First-principles data

* F7Ni2Tl3 [Cmmm]: r2SCAN+U+rVV10 heat of formation -2.12 eV atom⁻¹
* Al2Be2GeNiO8 [P21/c]: r2SCAN+U heat of formation -2.65 eV atom⁻¹
* Co8Ni [I4/mmm]: r2SCAN heat of formation 0.01 eV atom⁻¹
* S2Ta5 [I4/mmm]: r2SCAN+rVV10 heat of formation -0.61 eV atom⁻¹
* CdH2O4Sn [C2/m]: r2SCAN+rVV10 heat of formation -1.45 eV atom⁻¹
* Cu2GeNbSiZr [I4mm]: r2SCAN heat of formation -0.55 eV atom⁻¹
* Ca4GeTe2 [I-42d]: r2SCAN+rVV10 heat of formation -1.36 eV atom⁻¹
* BeIr2Si [P21]: r2SCAN heat of formation -0.60 eV atom⁻¹
* CaCu9In2 [P4/mbm]: r2SCAN heat of formation -0.12 eV atom⁻¹
* Ti13Se8S18 [P-3]: r2SCAN+rVV10 heat of formation -1.45 eV atom⁻¹
* GeS4Sb2 [R-3m]: r2SCAN+rVV10 heat of formation -0.23 eV atom⁻¹
* CaHf2B6 [P6/mmm]: r2SCAN heat of formation -0.80 eV atom⁻¹
* InGaSe2 [P63mc]: r2SCAN+rVV10 heat of formation -0.64 eV atom⁻¹
* SmPt4In [F-43m]: r2SCAN heat of formation -0.89 eV atom⁻¹
* C2LiS2TaTiZr [R3m]: r2SCAN heat of formation -1.28 eV atom⁻¹
* F4GaIn [Pnma]: r2SCAN heat of formation -2.55 eV atom⁻¹
* Fe3Mo3P2Si [P-62m]: r2SCAN heat of formation -0.38 eV atom⁻¹
* ScHf2Pb2N2 [P2/m]: r2SCAN heat of formation -1.15 eV atom⁻¹
* AsLa5Se4 [I4/mmm]: r2SCAN+rVV10 heat of formation -2.21 eV atom⁻¹
* GdO12Sc3Y2 [Cm]: PBE0 heat of formation -3.00 eV atom⁻¹
* Na2O4W [Cmcm]: r2SCAN heat of formation -2.29 eV atom⁻¹ [measured: Na2O4W (Fd-3m): formation enthalpy -1542 kJ/mol (298 K, Kubaschewski's thermochemical tables)]
* Ba24Mo8O47S [P1]: HSEsol heat of formation -2.65 eV atom⁻¹
* Ce16Cu2Zr3O40 [P-4]: r2SCAN heat of formation -3.48 eV atom⁻¹
* Pt8PTe7 [P-4m2]: r2SCAN heat of formation -0.28 eV atom⁻¹
* BiCsTe2 [C2/c]: r2SCAN+rVV10 heat of formation -0.65 eV atom⁻¹
* Ag9Au17Gd [Cm]: r2SCAN heat of formation -0.14 eV atom⁻¹
* CuS2Y [Pnma]: r2SCAN heat of formation -1.60 eV atom⁻¹
* Pd16Sc6Sn7 [Fm-3m]: r2SCAN heat of formation -0.75 eV atom⁻¹
* Bi12Ga11O48Zn [Cmmm]: HSE06 heat of formation -1.12 eV atom⁻¹
* Mg2RaSb2 [P-3m1]: r2SCAN heat of formation -0.91 eV atom⁻¹
* B1 MgS: r2SCAN heat of formation -1.68 eV atom⁻¹ [measured: formation enthalpy -345 kJ/mol (298 K, thermochemical tables)]
* B4C5K2N3 [Amm2]: r2SCAN+rVV10 heat of formation -0.64 eV atom⁻¹